Calculated properties

When CoPt4Ni3 (I4/mmm, No. 139) (at 3 gigapascals) is calculated with EAM (force field), the cell volume per atom is 12.5 Å³ per atom.

When Mg4Zr4NiPd7 (Cm) is calculated with SevenNet-0 (machine-learned potential), the cell volume per atom is 18.1 Å³ per atom.

We ran GGA-PBEsol on Sr2MgNbO6 (C2/m, No. 12) (under biaxial strain of -1.5% in the (001) plane) and found that its cell volume per atom is 12.4 Å³ per atom.

When AlTaNi2 (P4/mmm, No. 123) is calculated with PET-OMat-S (machine-learned potential), the cell volume per atom is 13.1 Å³ per atom.

We ran CHGNet 0.3.0 (machine-learned potential) on CuAuLi8 (I4_1/a, No. 88) (under biaxial strain of +1% in the (001) plane) and found that its cell volume per atom is 16.3 Å³ per atom.

We ran HSE on HfNbCoSi2 (C2/m) (-3% biaxial strain in the (010) plane) and found that its cell volume per atom is 14.1 Å³ per atom.

We ran EAM (force field) on delta-Al3Ni2 (P-3m1) and found that its cell volume per atom is 15.7 Å³ per atom.

We ran r²SCAN on ZrRh6Al (P4/mmm, No. 123) (under biaxial strain of +2% in the (001) plane) and found that its cell volume per atom is 14.7 Å³ per atom.

When Nb5Mn4Co (P4/mmm) is calculated with GGA-PBEsol, the cell volume per atom is 13.9 Å³ per atom.

When Fe2Co5Ni (I4/mmm, No. 139) (-2% strain applied along the [001] axis) is calculated with GGA-PBEsol, the cell volume per atom is 10.5 Å³ per atom.

When PtPd2Zn6 (C2/m) (-0.75% biaxial strain in the (001) plane) is calculated with GGA-PBEsol, the cell volume per atom is 13.8 Å³ per atom.

When InGa4Sb5 (Imm2, No. 44) is calculated with GGA-PBEsol, the cell volume per atom is 29.6 Å³ per atom.

When CuCN2 (R-3m, No. 166) is calculated with MACE-MPA-0 (machine-learned potential), the cell volume per atom is 10.2 Å³ per atom. Experiment gives CuCN2 (Cmcm) a volume of 10.86 Å³/atom (diffraction).

When Pd6AuCu (P4/mmm) (-2.4% uniaxial strain along [001]) is calculated with MACE-MPA-0 (machine-learned potential), the cell volume per atom is 15.3 Å³ per atom.

We ran BEEF-vdW on TiMo3 (Fm-3m) (+1% biaxial strain in the (111) plane) and found that its cell volume per atom is 15.9 Å³ per atom.

When Al5PtCo2 (I4/mmm, No. 139) is calculated with optPBE-vdW, the cell volume per atom is 13.5 Å³ per atom.

When PbHg2STe2 (P3m1, No. 156) is calculated with vdW-DF-cx, the cell volume per atom is 32.6 Å³ per atom.

We ran GGA-PBEsol on NiCo3Ge3Si (R3) (-2.4% biaxial strain in the (10-10) plane) and found that its cell volume per atom is 11.4 Å³ per atom.

When WZrSe4 (Cmm2, No. 35) is calculated with GFN1-xTB (tight binding) (remark: doubtful: it relaxed to a cell whose proportions differ from the given one's by over 8%), the cell volume per atom is 21.3 Å³ per atom.

We ran PET-OMat-S (machine-learned potential) on MoMnAs (P-43m, No. 215) (-0.75% strain applied along the [110] axis) and found that its cell volume per atom is 15.7 Å³ per atom.

We ran MEAM (force field) on Cr3FeCo4 (I4/mmm, No. 139) (under biaxial strain of -1.5% in the (001) plane) and found that its cell volume per atom is 11.3 Å³ per atom.

We ran GGA-PBEsol on ZrPdAuIn (F-43m, No. 216) (under biaxial strain of +2% in the (111) plane) and found that its cell volume per atom is 18.6 Å³ per atom.

When C6H4BrPO2 (P1) (at 2 GPa) is calculated with r²SCAN+D3(BJ), the cell volume per atom is 11.7 Å³ per atom.

When Ru2NiAl2 (I4mm, No. 107) (+2.4% strain applied along the [001] axis) is calculated with GGA-PBEsol, the cell volume per atom is 12.8 Å³ per atom.

We ran DFT-LDA on Nb4Ag3 (P6/mmm, No. 191) and found that its cell volume per atom is 16.9 Å³ per atom.

When Mg2LaTaO6 (R-3, No. 148) (+3% strain applied along the [11-20] axis) is calculated with N12, the cell volume per atom is 12.7 Å³ per atom.

We ran SevenNet-l3i5 (machine-learned potential) on In7PN4Sb2 (R3m, No. 160) and found that its cell volume per atom is 21.6 Å³ per atom.

When Ni6SiGe (R-3m, No. 166) is calculated with MACE-MPA-0 (machine-learned potential), the cell volume per atom is 11.1 Å³ per atom.

We ran r²SCAN on Sr4PdAu3 (Pmm2, No. 25) and found that its cell volume per atom is 29.0 Å³ per atom.

We ran MACE-MPA-0 (machine-learned potential) on Ir3NiSi2 (Fmmm, No. 69) and found that its cell volume per atom is 14.5 Å³ per atom.

We ran GGA-PBEsol on HfTiZn4Al6 (I-42m, No. 121) and found that its cell volume per atom is 16.5 Å³ per atom.

We ran GGA-PBEsol on MnRu3Co (I4mm, No. 107) (remark: not the ground state) and found that its cell volume per atom is 12.2 Å³ per atom.